Calculated properties

At the r2SCAN level, an O$_\text{i}^{0}$ center in monoclinic zirconia in P2$_1$/c (24-atom simulation cell) shows a calculated widest gap near the Fermi level of 4.068 eV and a calculated gap between filled and empty levels of 4.068 eV. Experimentally, undoped ZrO2 (P21/c) has a band gap of 5.5 eV.
According to HSE06@PBE, a neutral S vacancy (site 2 of 2) in a sheet of Al4TeSeS2 (32-atom cell) has a calculated widest gap near the Fermi level of 1.690 eV and a calculated gap between filled and empty levels of 1.690 eV.
At the PBEsol level, a Ga$_\text{In}$ center in chalcopyrite copper indium diselenide in I$\bar{4}$2d (sublattice concentration 1/8) shows a lattice constant a of 5.748 Å, a lattice constant c of 11.53 Å, a mean distance from the doped site to its 4 nearest neighbours of 2.470 Å and a change in volume per atom of -1.260 %.
According to HSE06, AlScN$_2$(110) in P4/mmm (slab thickness = 8.7 Å) has an ionization potential of 4.31 eV.
At the BLYP level, anti-NiAs-type niobium nitride(10$\bar{1}$0) (slab thickness = 10.3 Å) shows a work function of 2.79 eV. As measured, NbN (phase not stated) has a work function of 3.92 eV.
At the WC level, a sheet of Ge4H (with F for the outermost H) shows an ionization potential of 6.89 eV.
At the r2SCAN level, AuTlP$_2$(11$\bar{2}$0) in R3m (slab thickness = 6.1 Å) (remark: doubtful: it includes the strain energy of another functional's geometry) shows a surface energy of 0.28 J/m2.
At the LDA level, a Zn$_\text{Au}$ center in CuAuO in Cmme (sublattice concentration 1/8) shows a substitution energy of -0.96 eV.
At the PBE+U level, a Ni$_\text{Au}$ center in AuLaO$_2$ in R$\bar{3}$m (with 25% nickel) shows a calculated gap between filled and empty levels of 0.000 eV.
At the PBEsol level, MnNiP in P-62m shows a density of states within about 0.4 eV of the Fermi level of 0.647 states/eV per atom and a largest spin moment on one atom of 2.139 μB.
At the HSE06 level, GaAlNa$_2$Si$_4$O$_{12}$ in C2 (remark: doubtful: it includes the strain energy of another functional's geometry) shows an energy of mixing from NaAlSi2O6 and NaGaSi2O6 in the C2/c structure of 0.524 meV/atom.
According to PBE, fluorite-type lead fluoride(111) (slab thickness = 6.9 Å) has a surface energy of 0.18 J/m2.
According to PBEsol, the (010) surface of TaNbP2 in Pmm2 (8.3 Å film) has a mean distance to the nearest neighbour of 2.460 Å, a distance between the film's outermost nuclei of 6.603 Å and a shortest distance between two atoms of 2.375 Å.
According to MACE-MPA-0+D3(BJ) (machine-learned potential), TiHfSr$_2$O$_6$ in P4/mbm has a volume of 12.8 Å³/atom.
According to r2SCAN, NiTiGe$_2$(110) in Pmn2$_1$ (slab thickness = 9.8 Å) has a density of states within about 0.2 eV of the Fermi level of 0.578 states/eV per atom.
At the PET-MAD-S 1.6 (machine-learned potential) level, AlGa$_3$N$_3$P in Cm shows an elastic Debye temperature of 582.1 K.
At the PET-OMat-S (machine-learned potential) level, a Zr$_\text{Hf}$ center in rock-salt hafnium carbide in Fm$\bar{3}$m (sublattice concentration 1/16) shows a substitution energy of 0.20 eV.
According to PBE+D3, a neutral Bi vacancy in Ga2AsBi in C222 (under -1.5% of biaxial strain in the (110) plane (on the ordered crystal's own axes), 32-atom cell, from the pure elements) (remark: doubtful: it includes the strain energy of another functional's geometry) has a formation energy of 1.26 eV.
According to PW91, Sb2STe2 in R3m (remark: doubtful: it includes the strain energy of another functional's geometry) has a formation energy of -0.12 eV/atom.
According to PBE, a sheet of BC8 (far pair) (remark: doubtful) has a work function of 5.47 eV.
At the r2SCAN level, a Li$_\text{Mg}$ center in periclase (magnesium oxide) (sublattice concentration 1/16) shows a substitution energy of 3.80 eV.
At the SevenNet-l3i5+D3(BJ) (machine-learned potential) level, wurtzite indium antimonide shows a volume of 35.1 Å³/atom. Measurements on InSb (F-43m) find a volume of 33.85 Å³/atom (diffraction).
At the LDA level, CuAu-ordered GaInSb$_2$ in P$\bar{4}$m2 shows an energy of mixing from InSb and GaSb in the F-43m structure of 14.01 meV/atom.
According to PBEsol, a Va$_\text{Cu}^{0}$ center in GaCuBaP$_2$ in I$\bar{4}$m2 (25-atom simulation cell) has a mean outward shift of the defect site's first shell of neighbours of 0.040 Å and a largest shift of a host atom of 0.101 Å.